First-principles data

## AlSb in F-43m, cubic
LDA results
computed band gap: 1.07 eV
measured: band gap 1.6 eV

## ordered CdSe0.5Te0.5 in P3m1, trigonal
GGA-PBEsol results
elastic stiffness constant C44: 11.76 GPa
νH: 0.360
aggregate compressional wave velocity VP: 3.336 km/s
vt (polycrystal): 1.558 km/s
elastic Debye temperature θD: 166.1 K